First-principles data

[HSE06+BSE] Cs2InH5 (P4/mmm), uniaxial strain ∥ [110]: +1%: binding energy of the lowest Q = 0 exciton = 0.593 eV
[DFT (LDA)] W5Mo7 (P2/m), (001) in-plane biaxial strain of -1% (remark: doubtful): average DOS within approximately ±0.4 eV of the Fermi level = 0.577 states/eV per atom
[SOGGA11] BeHgGe2As4 (Aem2) (remark: doubtful: it includes the strain energy of another functional's geometry): energy difference ΔE with respect to the I-42m ordered configuration = 8.582 meV atom⁻¹
[DFT-HSE06] CoNi3Si4 (R3), (11-20) in-plane biaxial strain of +3%: calculated electronic band gap = 0.00 eV
[HISS] IrCuO4 (Cmmm) (remark: doubtful): lowest Γ-point phonon frequency excluding acoustic modes (imaginary reported as negative) = -848.3 cm^-1
[DFT-PBEsol] Hf3Fe2Cu (P4/mmm): length of lattice vector a = 3.102 angstrom, c-axis length = 9.657 angstrom, ρ = 12.70 g/cm3, mean nearest-neighbour (NN) spacing = 2.704 angstrom
[DFT (LDA)] ordered Hf0.75Zr0.25O2 (I-42m), (001) in-plane biaxial strain of +2%: electron effective mass m* = 0.76 m₀
[DFT-PBEsol] ordered Cd0.5Zn0.5S0.5Se0.5 (R3m): average volume per atom = 23.5 Å^3/atom
[r²SCAN+D3(BJ)] 1T-NbTe2: ρ = 7.187 g/cm3, mean nearest-neighbour (NN) spacing = 2.795 angstrom, length of lattice vector a = 3.686 angstrom, c-axis length = 6.836 angstrom, d_min(Nb–any atom) = 2.795 angstrom [measured: NbTe2 (P-3m1): a = 3.66 Å (nanostructure); NbTe2 (hexagonal): density 7.6 g/cm³ (298 K)]
[DFT-r2SCAN] La2SiO5 (C2/c), (001) in-plane biaxial strain of +1.5%: hole conductivity effective mass (directional harmonic mean) = 2.193 m₀, E_strained − E_unstrained = 3.269 meV atom⁻¹, mean in-plane normal stress in the tension-positive convention = 2.162 GPa
[DFT-r2SCAN] CuCdGe2As4 (I-4), (001) in-plane biaxial strain of -2.4% (remark: doubtful: the average over energy may be far from the value at the Fermi level itself, and can even change the other way): average DOS within approximately ±0.2 eV of the Fermi level = 0.415 states/eV per atom
[DFT-r2SCAN] wurtzite CdS: average volume per atom = 25.5 Å^3/atom [measured: volume 25.12 Å³/atom (diffraction)]
[RPA@r²SCAN] TlGaSSe (P3m1) (remark: doubtful: it includes the strain energy of another functional's geometry): formation energy = -0.42 eV per atom
[DFT-PBEsol] Nb3Ru5Ni4 (Pmmm), (100) in-plane biaxial strain of -2%: average volume per atom = 13.0 Å^3/atom
[PET-MAD-S 1.6 (machine-learned potential)] Y6N5F (C2/m), (001) in-plane biaxial strain of +1%: average volume per atom = 15.0 Å^3/atom
[DFT-PBEsol] BaGe4O9 (P321), (11-20) in-plane biaxial strain of -1.6% (remark: doubtful: the cell isn't fully relaxed; without LO-TO splitting): highest phonon wavenumber at q = 0 (without LO–TO splitting) = 886 cm^-1
[PET-MAD-S 1.6 (machine-learned potential)] Mg3Cd2HgTe6 (Cm): formation energy = -0.77 eV per atom
[PBEsol+D3] NaCl (R3m), (11-20) in-plane biaxial strain of -3%: hole conductivity effective mass (directional harmonic mean) = 2.034 m₀
[M06-HF] ordered Sn0.25Si0.75SbS (P1): calculated smallest direct gap = 5.392 eV
[DFT-r2SCAN] AuAgF6 (P312) (remark: doubtful): hole conductivity effective mass (directional harmonic mean) = 1.356 m₀
[DFT-r2SCAN] WZrSiGe3 (C2): average volume per atom = 16.3 Å^3/atom
[PBEsol+DMFT] IrMoO5 (Pmma): maximum dynamically screened moment of a d shell in the paramagnetic state = 0.090 Bohr magnetons, largest unscreened (instantaneous) d-shell local moment = 1.566 Bohr magnetons, quasi-particle mass in units of the bare band mass = 1.053
[PBEsol+D3(BJ)] ZnAs2 (Pa-3) (remark: doubtful: it includes the strain energy of another functional's geometry): energy relative to the P-3m1 phase = 54.78 meV atom⁻¹
[DFT-PBEsol] MnAu2Ag6 (P-1): length of lattice vector a = 3.997 angstrom, b-axis lattice constant = 6.346 angstrom, c-axis length = 6.484 angstrom, ρ = 12.28 g/cm3, mean nearest-neighbour (NN) spacing = 2.809 angstrom, min. Au–1NN distance = 2.783 angstrom
[rev-vdW-DF2] HfCl4 (P2/c), (001) in-plane biaxial strain of -2%: E_strained − E_unstrained = 2.322 meV atom⁻¹, mean in-plane normal stress in the tension-positive convention = -0.583 GPa
[rev-vdW-DF2] SbSeI (Pnma), (001) in-plane biaxial strain of +2.25%: calculated smallest direct gap = 1.294 eV
[r²SCAN+D3(BJ)] ordered Zr0.5Ti0.5Te2 (P2/m), (100) in-plane biaxial strain of -2.4%: E_strained − E_unstrained = 10.66 meV atom⁻¹, mean in-plane normal stress in the tension-positive convention = -2.307 GPa
[DFT-r2SCAN] Al7P2As3Sb2 (Cm): hole conductivity effective mass (directional harmonic mean) = 0.311 m₀
[SevenNet-l3i5 (machine-learned potential)] Sc2Al3SiGe (P-1), P-1 site ordering, fraction of unlike pairs = 100%: formation energy = -0.52 eV per atom
[DFT-PBEsol] Sn2TiO4 (P42/mbc) (remark: doubtful: the cell is unstable against strain in DFT): elastic modulus C11 = 78.44 GPa, elastic modulus C12 = 83.68 GPa, elastic modulus C13 = 35.04 GPa, elastic modulus C33 = 174.1 GPa, elastic modulus C44 = 6.19 GPa
[DFT-PBEsol] Zr4Co3NiSi4 (I-42m), (001) in-plane biaxial strain of +0.5% (remark: doubtful: the smearing may have much effect on the result): spin polarization P close to the Fermi level = -15.66 %, maximum local spin moment = 0.470 Bohr magnetons
[DFT-HSE06] MgCu2TiTe4 (Pmm2) (remark: doubtful: it includes the strain energy of another functional's geometry): energy difference ΔE with respect to the I-42m ordered configuration = 36.02 meV atom⁻¹